| Compound | Symmetry | Case | Method | Remark | Atomic volume [Å3/atom] | experimental value |
|---|---|---|---|---|---|---|
| La$_5$CSe$_4$ | I4 | - | r2SCAN | - | 27.2 | - |
| C$_6$H$_8$Br$_4$Hg$_2$N$_2$ | P$\bar{1}$ | - | r2SCAN+D3(BJ) | - | 15.2 | volume = 15.39 Å³/atom (100 K, diffraction) |
| PtCu$_3$Al | Imm2 | - | vdW-DF-cx | - | 12.8 | - |
| Pb4Sn3S6Se | Cm | - | PET-OMAD-S (machine-learned potential) | - | 25.2 | - |
| Zr$_2$S$_3$ | C2/m | -1.5% uniaxial strain along [100] | PBEsol | - | 19.5 | - |
| NaClF | I4/mmm | +1.6% biaxial strain in the (110) plane | HSE06 | - | 18.2 | - |
| Hf$_4$CN | I$\bar{4}$m2 | - | MACE-MPA-0 (machine-learned potential) | - | 15.9 | - |
| NbIrCo$_2$ | Amm2 | - | MACE-MPA-0 (machine-learned potential) | - | 13.3 | - |
| moissanite-6H (carborundum) | - | started as P63mc | r2SCAN-L | - | 10.3 | volume = 10.36 Å³/atom (6-layer polytype, diffraction) |
| CSi$_5$ | R32 | -0.5% biaxial strain in the (0001) plane | r2SCAN | - | 16.1 | - |
| RbPbRhF6 | F-43m | at 4 GPa | OFR2 | - | 13.5 | - |
| Hf2Ti2IrCu | P4/mmm | -2.4% biaxial strain in the (001) plane | PBEsol | - | 16.3 | - |
| ordered Mo$_3$As$_{0.75}$P$_{0.25}$ | Fm$\bar{3}$ | - | PBEsol | - | 14.6 | - |
| Co$_2$CuAl$_3$ | P4/mmm | -0.75% biaxial strain in the (100) plane | LDA | - | 11.3 | - |
| Sc$_6$CuTeSe | P$\bar{6}$2c | - | r2SCAN+SOC | - | 20.9 | - |
| C$_{38}$H$_{52}$N$_2$O$_2$ | P$\bar{1}$ | - | rVV10 | - | 8.4 | - |
| PdIn | C2/m | - | PBEsol | - | 18.3 | - |
| NbCoCu$_4$ | F$\bar{4}$3m | +3% biaxial strain in the (001) plane | r2SCAN | - | 12.7 | - |
| HfSn$_4$Se$_{10}$ | P$\bar{3}$m1 | -1.5% uniaxial strain along [1-100] | rev-vdW-DF2 | - | 25.9 | - |
| chalcopyrite silver gallium ditelluride | - | -0.5% uniaxial strain along [110] | CHGNet 0.3.0 (machine-learned potential) | doubtful: it relaxed to a cell whose proportions differ from the given one's by over 8% | 31.0 | unstrained AgGaTe2 (I-42d): volume = 29.51 Å³/atom (diffraction) |
| 2H-TaS2 | P63/mmc | +0.5% biaxial strain in the (0001) plane | LDA | - | 18.0 | unstrained TaS2 (P63/mmc): volume = 19.18 Å³/atom (diffraction) |
| SiCl2F3I | Cmce | - | r2SCAN+D3(BJ) | - | 22.5 | - |
| B2 IrAl | - | -0.75% uniaxial strain along [001] | r2SCAN | - | 13.4 | - |
| MnRePt$_6$Ni | Fmm2 | - | PBEsol | doubtful | 14.1 | - |